{"formula": "EuHf2N3", "sg": "P-3m1, trigonal", "xc": "r²SCAN", "magnetic moment at the Eu site [μB]": 6.58}
{"formula": "SrCaMnF6", "sg": "P312, trigonal", "xc": "r2SCAN+U", "magnetic moment at the Mn site [μB]": 4.29}
{"formula": "LiEuW2O8", "sg": "P2/c", "xc": "r²SCAN", "magnetic moment at the Eu site [μB]": 5.93}
{"formula": "alpha-manganese monoarsenide", "xc": "r²SCAN", "magnetic moment at the Mn site [μB]": 3.73, "magnetic moment at the As site [μB]": -0.17, "expt.": "ordered moment 3.3 μB (for Mn, 4 K, neutron diffraction), ordered moment 0.23 μB (NiAs type, for As, magnitude only, polarized neutron diffraction)"}
{"formula": "C18H22CuN4O8", "sg": "P-1, triclinic", "xc": "r2SCAN+rVV10", "magnetic moment at the Cu site [μB]": 0.66}
{"formula": "CuPuZrS4", "sg": "Imma, orthorhombic", "xc": "r²SCAN", "magnetic moment at the Pu site [μB]": 4.60, "magnetic moment at the Zr site [μB]": 0.07}
{"formula": "Zr4NiGe", "sg": "P4/mcc, tetragonal", "xc": "r²SCAN", "magnetic moment at the Zr site [μB]": 0.04}
{"formula": "CeCrZrO6", "sg": "P42nm, tetragonal", "xc": "r2SCAN+U", "magnetic moment at the Ce site [μB]": 0.05, "magnetic moment at the Cr site [μB]": 1.77}
{"formula": "HfTiMn4", "sg": "R3m, rhombohedral", "xc": "r²SCAN", "magnetic moment at the Hf site [μB]": -0.37, "magnetic moment at the Ti site [μB]": -1.01}
{"formula": "Cs2UI4Br2", "sg": "P-1", "xc": "r2SCAN+U", "magnetic moment at the U site [μB]": 1.95, "magnetic moment at the Br site [μB]": -0.03}
{"formula": "Mg30ZnVO32", "sg": "P4/mmm", "xc": "r2SCAN+U", "magnetic moment at the V site [μB]": 2.22}
{"formula": "Mn6Co5Ga", "sg": "Cmmm, orthorhombic", "xc": "r²SCAN", "magnetic moment at the Ga site [μB]": -0.16}
{"formula": "cerium(III) thioborate", "sg": "Pna21, orthorhombic", "xc": "r²SCAN", "magnetic moment at the Ce site [μB]": 0.99}
{"formula": "AgCu2InF8", "sg": "I-4, tetragonal", "xc": "r2SCAN+U", "magnetic moment at the Ag site [μB]": 0.03}
{"formula": "Ba3CrU2S9", "sg": "P-3m1, trigonal", "xc": "r2SCAN+rVV10", "magnetic moment at the Cr site [μB]": 2.65, "magnetic moment at the U site [μB]": 1.45}
{"formula": "CaPb2RuO6", "sg": "R-3, rhombohedral", "xc": "r²SCAN", "magnetic moment at the Ru site [μB]": 1.20, "magnetic moment at the O site [μB]": 0.05}
{"formula": "K2Co(CO3)2·4H2O", "sg": "P21/c, monoclinic", "xc": "r2SCAN+U+rVV10", "magnetic moment at the Co site [μB]": 2.64}
{"formula": "Nb4Fe2N", "sg": "Fd-3m, cubic", "xc": "r²SCAN", "magnetic moment at the Fe site [μB]": 2.53}
{"formula": "Na3Cr2VTe6", "sg": "C2/m, monoclinic", "xc": "r2SCAN+rVV10", "magnetic moment at the Cr site [μB]": 3.22, "magnetic moment at the V site [μB]": 2.28}
{"formula": "NaLiSbCl6", "sg": "P-31c, trigonal", "xc": "r2SCAN+rVV10", "magnetic moment at the Sb site [μB]": 0.19, "magnetic moment at the Cl site [μB]": 0.11}
{"formula": "La6GaSb2", "sg": "P-62m, hexagonal", "xc": "r2SCAN+rVV10", "magnetic moment at the Ga site [μB]": -0.10}
{"formula": "Tl2CdRuO6", "sg": "R3", "xc": "r²SCAN", "magnetic moment at the Ru site [μB]": 1.24}
{"formula": "La2Ru2I", "sg": "P63/mmc, hexagonal", "xc": "r2SCAN+rVV10", "magnetic moment at the Ru site [μB]": 0.66}
{"formula": "Cs4CoCl6", "sg": "Cc, monoclinic", "xc": "r2SCAN+U+rVV10", "magnetic moment at the Co site [μB]": 2.56}